| compound | space group | system | observed | method | remark | result |
|---|---|---|---|---|---|---|
| PtCu3Sn4 | P2/m | - | - | PBE | - | shortest distance from Sn to its first shell of neighbours 2.719 Å; longest distance from Sn to its first shell of neighbours 2.784 Å |
| TbYAl4 | P6/mmm | +2.4% biaxial strain in the (11-20) plane, other dimensions held | - | MACE-MPA-0 (machine-learned potential) | - | energy relative to the unstrained cell 12.20 meV/atom; mean in-plane stress, positive in tension 3.670 GPa |
| gray arsenic | R-3m | at 2 GPa, starting from the C2/m structure | - | optB88-vdW | - | enthalpy relative to the Cmce structure -36.23 meV/atom |
| cotunnite-type calcium hydride | - | -2.4% isotropic strain within the (010) plane | unstrained CaH2 (Pnma): volume 12.25 Å³/atom (150 K, diffraction) | PET-OMat-S (machine-learned potential) | - | volume 11.5 Å³/atom |
| tantalum pentoxide | Pmmn | -3% uniaxial deformation along [001] | - | GLLB-SC | - | mean electron effective mass 0.52 m_e |
| WTiO4 | Pnc2 | - | - | SevenNet-0 (machine-learned potential) | - | volume 11.5 Å³/atom |
| Sn3S2Se4 | P3m1 | uniaxial strain ∥ [1-100]: +1.5%, transverse dimensions constant | - | PBE+D3(BJ) | - | theoretical smallest direct gap 0.904 eV |
| YScN2 | P4/mmm | - | - | WC | - | lowest optical phonon at the zone centre (negative if imaginary) -172.5 cm⁻¹ |
| NaCuH2Se2 | C2 | - | - | PBEsol | - | formation energy -0.21 eV/atom |
| Zr2HfS6 | P-3m1 | - | - | SevenNet-0 (machine-learned potential) | without LO-TO splitting | highest zone-center phonon frequency 269 cm-1 |
| Cr4MnFeB4 | P4/m | -0.75% uniaxial deformation along [001] | - | PBEsol | - | volume 8.5 Å³/atom |
| RuVO4 | Cmmm | - | - | PBEsol | - | volume 9.9 Å³/atom |
| Pb2Ge3C5 | C2 | - | - | PBE | - | hole mass (harmonic mean over directions) 0.227 m_e |
| Hf2ZrNbO8 | Pmm2 | uniaxial strain ∥ [100]: +2%, transverse dimensions constant | - | PBE | doubtful | density of states within about 0.4 eV of the Fermi level 0.255 states/eV per atom |
| alpha-molybdenum trioxide | Pnma | +1% uniaxial deformation along [100] | unstrained MoO3 (Pnma): volume 12.68 Å³/atom (293 K, diffraction) | rev-vdW-DF2 | - | volume 12.9 Å³/atom |
| FeSb2 | Pnnm | started as Pnn2 | formation enthalpy -15.1 kJ/mol (298 K) | PBEsol | - | formation energy -0.10 eV/atom |
| MgGa5P4 | R3m | - | - | SevenNet-0 (machine-learned potential) | - | shear modulus (Hill average) 10.72 GPa; Young's modulus (Hill average) 30.22 GPa; elastic constant C11 85.14 GPa; elastic constant C12 39.27 GPa; elastic constant C13 37.48 GPa; elastic constant C33 104.3 GPa |
| ScB5N6 | P3m1 | - | - | MACE-MPA-0 (machine-learned potential) | - | volume 7.1 Å³/atom |
| β-tin germanium | I4_1/amd | - | - | MACE-MPA-0 (machine-learned potential) | - | lowest optical phonon at the zone centre (negative if imaginary) 79.65 cm⁻¹ |
| TaNb4CN4 | Amm2 | - | - | PET-OMAD-S (machine-learned potential) | without LO-TO splitting | highest zone-center phonon frequency 610 cm-1 |
| antimony trisulfide | R-3m | (0001)-plane biaxial strain: +1.5%, cell clamped out of plane | - | PBE+D3(BJ) | - | lowest optical phonon at the zone centre (negative if imaginary) 53.92 cm⁻¹ |
| L12 Cu3Pd | Pm-3m | - | - | r²SCAN+rVV10 | - | density of states within about 0.2 eV of the Fermi level 0.338 states/eV per atom |
| Cs2CdPbBr6 | Fm-3m | -2% isotropic strain within the (001) plane | - | PBEsol | - | hole mass (harmonic mean over directions) 0.454 m_e; energy relative to the unstrained cell 5.693 meV/atom; mean in-plane stress, positive in tension -1.287 GPa |
| indium monosulfide | P6_3/mmc | - | - | PET-OMAD-S+D3(BJ) (machine-learned potential) | - | lowest optical phonon at the zone centre (negative if imaginary) 24.06 cm⁻¹ |